Computed values

Ni₃La (R3̄m) by r²SCAN+rVV10 (remark: the magnetic order is undecided) => maximum magnetic moment on an individual atom 0.18 Bohr magnetons, saturation magnetization 0.06 T, Fermi-level spin polarization magnitude 52 %, energy by which FM order is favored over the best competing order 0.0 meV per magnetic atom
Ba7Rh2Bi (Cmc21) by r²SCAN+rVV10 (remark: the magnetic order is undecided) => maximum magnetic moment on an individual atom 0.06 Bohr magnetons, saturation magnetization 0.01 T, Fermi-level spin polarization magnitude 11 %
Ta₂₄Li₅Se₄₉ (P3m1) by r²SCAN+rVV10 (remark: the magnetic order is undecided) => maximum magnetic moment on an individual atom 0.38 Bohr magnetons, saturation magnetization 0.04 T, Fermi-level spin polarization magnitude 19 %
TcAlY₇Si₇O₂₈ (P1) by DFT-r2SCAN (remark: the magnetic order is undecided) => maximum magnetic moment on an individual atom 1.79 Bohr magnetons, saturation magnetization 0.06 T, energy by which FM order is favored over the best competing order 0.0 meV per magnetic atom
Y₃C₂ (C2/m) by DFT-r2SCAN (remark: the magnetic order is undecided) => maximum magnetic moment on an individual atom 0.07 Bohr magnetons, saturation magnetization 0.11 T, Fermi-level spin polarization magnitude 67 %
Ag7CmV7MoO8F32 (P1) by DFT-r2SCAN (remark: the magnetic order is undecided) => maximum magnetic moment on an individual atom 6.36 Bohr magnetons, saturation magnetization 0.16 T, energy by which FM order is favored over the best competing order 0.0 meV per magnetic atom
FeSc₂Si (F4̄3m) by r²SCAN+rVV10 => maximum magnetic moment on an individual atom 1.66 Bohr magnetons, saturation magnetization 0.00 T, energy by which FM order is favored over the best competing order -26 meV per magnetic atom
Au₂FeMn₂ (I4/mmm) by DFT-r2SCAN => maximum magnetic moment on an individual atom 3.91 Bohr magnetons, saturation magnetization 0.00 T, Fermi-level spin polarization magnitude 0.00 %, energy by which FM order is favored over the best competing order -23 meV per magnetic atom
CuCoGe₂ (P2₁) by DFT-r2SCAN => maximum magnetic moment on an individual atom 0.80 Bohr magnetons, saturation magnetization 0.00 T, Fermi-level spin polarization magnitude 0.00 %, energy by which FM order is favored over the best competing order -8 meV per magnetic atom
Rh₂FeMg (Fm3̄m) by DFT-r2SCAN => maximum magnetic moment on an individual atom 3.42 Bohr magnetons, saturation magnetization 0.92 T, Fermi-level spin polarization magnitude 3 %, energy by which FM order is favored over the best competing order 193 meV per magnetic atom
VFeSn (F-43m) by DFT-r2SCAN => maximum magnetic moment on an individual atom 2.57 Bohr magnetons, saturation magnetization 0.17 T, Fermi-level spin polarization magnitude 51 %
NaAg16Hg6RuSi8O32 (C2) by DFT-r2SCAN (remark: the magnetic order is undecided) => maximum magnetic moment on an individual atom 1.72 Bohr magnetons, saturation magnetization 0.04 T, energy by which FM order is favored over the best competing order 0.0 meV per magnetic atom
Mn4GeP (Pnma) by DFT-r2SCAN => maximum magnetic moment on an individual atom 3.79 Bohr magnetons, saturation magnetization 0.23 T, Fermi-level spin polarization magnitude 29 %, energy by which FM order is favored over the best competing order -21 meV per magnetic atom
NiCaSr (Cmcm) by DFT-r2SCAN (remark: the magnetic order is undecided) => maximum magnetic moment on an individual atom 0.20 Bohr magnetons, saturation magnetization 0.00 T, Fermi-level spin polarization magnitude 0.00 %, energy by which FM order is favored over the best competing order -1.4 meV per magnetic atom
Fe₂TiO₄ (iron orthotitanate) (C2/m) by r²SCAN+U => maximum magnetic moment on an individual atom 3.48 Bohr magnetons, saturation magnetization 1.20 T, energy by which FM order is favored over the best competing order 1 meV per magnetic atom [experiment: Fe2TiO4 (phase not stated): ordered moment 4.2 μB (for Fe, 4.2 K); Fe2TiO4 (spinel, Fd-3m): saturation moment per atom 0.0514 μB]
Heusler AlMnPd₂ (Fm3̄m) by DFT-r2SCAN (remark: the magnetic order is undecided) => maximum magnetic moment on an individual atom 4.08 Bohr magnetons, saturation magnetization 0.88 T, Fermi-level spin polarization magnitude 19 %, energy by which FM order is favored over the best competing order 0.0 meV per magnetic atom [experiment: AlMnPd2 (cubic, Pm-3m): ordered moment 4.4 μB (for Mn, 4.2 K)]
TcSn₃AlHg₄Ag₇Te₈Se₈ (P1) by r²SCAN+rVV10 => maximum magnetic moment on an individual atom 3.18 Bohr magnetons, saturation magnetization 0.06 T
Ti₇Ba₂O₁₀ (I4/mmm) by DFT-r2SCAN (remark: the magnetic order is undecided) => maximum magnetic moment on an individual atom 0.21 Bohr magnetons, saturation magnetization 0.10 T, Fermi-level spin polarization magnitude 17 %, energy by which FM order is favored over the best competing order 0.0 meV per magnetic atom
CoSiN₂ (Pna2₁) by r²SCAN+rVV10 => maximum magnetic moment on an individual atom 2.27 Bohr magnetons, saturation magnetization 0.00 T, energy by which FM order is favored over the best competing order -121 meV per magnetic atom
Na3LiDy4Cu24O32 (Im-3) by r²SCAN+U (remark: 4f moments left out; the magnetic order is undecided) => maximum magnetic moment on an individual atom 0.60 Bohr magnetons, energy by which FM order is favored over the best competing order -69.8 meV per magnetic atom
tetragonal LiMnO2 (I41/amd) by r²SCANh => maximum magnetic moment on an individual atom 3.26 Bohr magnetons, saturation magnetization 0.00 T, energy by which FM order is favored over the best competing order -65 meV per magnetic atom [experiment: LiMnO2 (Pmmn): ordered moment 3.69 μB (for Mn, at 11 K, by neutron diffraction, on a powder)]
K2FeGeSi2O9 (P21/m) by r²SCAN+U (remark: the magnetic order is undecided) => maximum magnetic moment on an individual atom 3.32 Bohr magnetons, saturation magnetization 0.24 T, Fermi-level spin polarization magnitude 100 %, energy by which FM order is favored over the best competing order 0.0 meV per magnetic atom
Mn₂SrN₄ (I422) by DFT-r2SCAN => maximum magnetic moment on an individual atom 0.98 Bohr magnetons, saturation magnetization 0.00 T, energy by which FM order is favored over the best competing order -92 meV per magnetic atom
Ru₂HgAgO₇ (Imma) by DFT-r2SCAN (remark: the magnetic order is undecided) => maximum magnetic moment on an individual atom 1.19 Bohr magnetons, saturation magnetization 0.00 T, Fermi-level spin polarization magnitude 0.00 %, energy by which FM order is favored over the best competing order -34 meV per magnetic atom